Compound  Symmetry  System  experiment  Theory  Remark  Volume per atom [A^3/atom]
Sc2C  I41/amd  -  -  r2SCAN+D3(BJ)-ATM  -  17.2
chalcopyrite ZnGeSb2  I-42d  -3% biaxial strain in the (001) plane  -  DFT-LDA  -  26.4
MgZnO2  Cmmm, orthorhombic  at p = 1.5 GPa  -  PET-MAD-S 1.6 (machine-learned potential)  -  12.2
ZrRu2Zn  P4/mmm, tetragonal  -  -  HSE06 hybrid DFT  -  15.1
Hf2PdN  R-3m, rhombohedral  -  -  r2SCAN meta-GGA  -  15.2
ZrIrAuZn  I-4m2, tetragonal  -  -  r2SCAN+D3(BJ)  -  16.2
YZr2N3  I4/mmm, tetragonal  +0.5% equibiaxial strain in (001)  -  AM05  -  12.6
CaIrSn  P4/nmm  at 6 GPa  -  r2SCAN meta-GGA  -  21.6
Ag2In  R3m, rhombohedral  -  -  HSE06 hybrid DFT  -  19.8
N  P63/mmc, hexagonal  -  -  r2SCAN+D3(BJ)  doubtful: two programs disagree under rev-vdW-DF2  20.1
InGa2AlSb2As2  Cm, monoclinic  -  -  DFT-LDA  -  26.3
cubic ZrO2  Fm-3m, cubic  -  volume 10.99 Å³/atom (diffraction)  MACE-MPA-0 (machine-learned potential)  -  11.4
SnGeSi6  Pm, monoclinic  -  -  vdW-DF2  -  23.7
ScAlTa2O8  P2/m, monoclinic  -  -  GGA-PBEsol  -  11.1
Mg2Zn3S3Te2  R3m  +2% uniaxial strain along [1-100]  -  r2SCAN+rVV10  -  24.3
SrTaIr  P4/nmm, tetragonal  -  -  HSE12s  -  25.9
In2SiSTe2  P3m1, trigonal  -  -  GGA-PBEsol  doubtful: it relaxed to a cell whose proportions differ from the given one's by over 8%  24.8
AgAl5  Pmmm, orthorhombic  -  -  GGA-PBEsol  -  16.3
TiV3Ru4  P4/mmm, tetragonal  -  -  HSEsol  -  13.1
Y2PTe  C2/m, monoclinic  -  -  r2SCAN+rVV10  -  25.7
SrCaW2O8  I-4  -  -  MACE-MPA-0+D3(BJ) (machine-learned potential)  -  14.2
Cd3Zn3S2Se4  Cm, monoclinic  -  -  r2SCAN meta-GGA  -  24.6
CuGaSn  F-43m  -  -  PET-OMAD-S (machine-learned potential)  -  18.7
In2Ga2SSe3  Pm, monoclinic  -3% equibiaxial strain in (001)  -  rVV10  -  26.2
ScCdGaAl  Pmmm, orthorhombic  -  -  AM05  -  18.0
Y2CuIn  P4/mmm  -  -  BEEF-vdW  -  24.2
NiAgCu2  P2/m  -  -  BLYP  -  14.1
Zr3TiSe2Te6  P2/m, monoclinic  -1% equibiaxial strain in (001)  -  r2SCAN+D3(BJ)  -  28.5
MgHfNiZn  F-43m, cubic  -  -  r2SCAN meta-GGA  -  15.7
B20 RuGe  P213  -3% uniaxial strain along [001]  -  WC  -  14.3
CoAlGe  P4/nmm  -  -  OFR2  -  13.9
Zn4HgS5  R3m, rhombohedral  -  -  PET-MAD-S 1.6 (machine-learned potential)  -  20.8